Task: estimate the HSE06 result for a (0001) film of Cu2Sn3 (about 8 Å thick).
Answer: calculated band gap 0.0 eV

Task: estimate the HISS result for tetragonal SrMg₂InSn (100) (space group I4mm, tetragonal) (9.3 Å slab).
Answer: calculated band gap 0.0 eV

Q: What does HSE06 give for the (100) surface of V5Mo (space group C2/m) (11.0 Å film)?
A: The calculated band gap is 0.0 eV.

Task: estimate the HISS result for orthorhombic Mn₄GaAl (space group Cmmm, orthorhombic).
Answer: calculated band gap 0.0 eV

Task: estimate the rSCAN result for monoclinic Ge₂STe (010) (space group P2₁/m, monoclinic) (10.0 Å slab).
Answer: calculated band gap 1.0 eV

Q: What does HSE06 give for trigonal BaSc₂S₃ (space group P-3m1, trigonal)?
A: The calculated band gap is 0.0 eV.

Task: estimate the HSE06 result for monoclinic Ag₄Al₃ (010) (space group Cm, monoclinic) (7.4 Å slab).
Answer: calculated band gap 0.0 eV

Task: estimate the r²SCAN+D3(BJ) result for rhombohedral InGa₄NAs₄ (space group R3m, rhombohedral).
Answer: calculated band gap 0.0 eV

Q: What does HSE06 give for cubic MgAuSb (space group F-43m, cubic)?
A: The calculated band gap is 0.0 eV.

Task: estimate the HSE06 result for tetragonal WRhNi₆ (100) (space group I4/mmm, tetragonal) (7.3 Å slab).
Answer: calculated band gap 0.0 eV

Task: estimate the PBEsol result for the (010) surface of VAu (space group P21/m) (5.5 Å film).
Answer: calculated band gap 0.0 eV

Task: estimate the PBEsol result for trigonal NaLiBe₂As₂ (11-20) (space group P-3m1, trigonal) (3.8 Å slab).
Answer: calculated band gap 1.7 eV

Task: estimate the HSE06 result for LaCuS2 (space group Pnma).
Answer: calculated band gap 2.8 eV

Task: estimate the HSE06 result for hexagonal CuTiGe (11-20) (space group P6₃mc, hexagonal) (6.1 Å slab).
Answer: calculated band gap 0.0 eV

Task: estimate the r2SCAN result for a (101) film of BaPt4Al4 (about 8 Å thick (on the ordered crystal's own axes)).
Answer: calculated band gap 0.0 eV

Q: What does PBEsol give for orthorhombic ZrPd₂Cu (100) (space group Pmmn, orthorhombic) (9.1 Å slab)?
A: The calculated band gap is 0.0 eV.

Task: estimate the r2SCAN result for the (100) surface of CrB (space group Cmcm) (5.8 Å film).
Answer: calculated band gap 0.0 eV
In the lab, bulk CrB (orthorhombic, Bf type, Cmcm) shows a band gap of 0 eV (metallic, no gap).

Q: What does HSE06 give for orthorhombic BaMg₂Ti₂O₇ (space group Cmm2, orthorhombic)?
A: The calculated band gap is 2.5 eV.

Task: estimate the PBEsol result for rhombohedral Ir₄BiAs₃S₄ (space group R3, rhombohedral).
Answer: calculated band gap 1.1 eV

Task: estimate the HSE06 result for the (100) surface of CaRuRhC2 (space group I-4m2) (11.1 Å film).
Answer: calculated band gap 0.0 eV

Task: estimate the HSE03 result for monoclinic WAlO₄ (space group C2/m, monoclinic).
Answer: calculated band gap 2.1 eV

Task: estimate the HSE06 result for MnAl2 (space group Fddd).
Answer: calculated band gap 0.0 eV

Task: estimate the HSE06 result for the (001) surface of orthorhombic SrSnO3 (space group Pnma) (8.6 Å film).
Answer: calculated band gap 2.9 eV
As measured, bulk SrSnO3 (Pnma) has an optical gap of 4.1 eV (roughly, an indirect gap, at an unstated temperature).

Q: What does r2SCAN give for tetragonal Sc₂Cu₂In (100) (space group P4/mbm, tetragonal) (7.1 Å slab)?
A: The calculated band gap is 0.0 eV.

Q: What does HSE06+D3 give for a two-dimensional crystal of monoclinic LuSbI₆ (space group C2, monoclinic) (1-layer)?
A: The calculated band gap is 3.4 eV.

Task: estimate the HSEsol result for tetragonal V₂CoRu (space group P4/mmm, tetragonal).
Answer: calculated band gap 0.0 eV

Task: estimate the HSE06 result for tetragonal Mo₄AlS₈ (001) (space group I-4m2, tetragonal) (14.5 Å slab) (remark: doubtful).
Answer: calculated band gap 0.5 eV

Q: What does HSE06 give for tetragonal SnGe₂SiS₈ (space group P-4, tetragonal)?
A: The calculated band gap is 3.5 eV.

Task: estimate the r2SCAN result for orthorhombic Ti₅Te (100) (space group Cmmm, orthorhombic) (6.0 Å slab).
Answer: calculated band gap 0.0 eV

Task: estimate the HSE06 result for a two-dimensional crystal of rhombohedral InNbO₃ (space group R-3, rhombohedral) (4-layer stack).
Answer: calculated band gap 1.2 eV

Q: What does HSE12 give for monoclinic ZrSe₂Cl₂ (space group C2/m, monoclinic)?
A: The calculated band gap is 2.2 eV.

Q: What does HSE06 give for tetragonal SrTiN₂ (space group P4/nmm, tetragonal)?
A: The calculated band gap is 2.0 eV.
As measured, SrTiN2 (P4/nmm) has a band gap of 1.63 eV (polycrystal, optical absorption edge).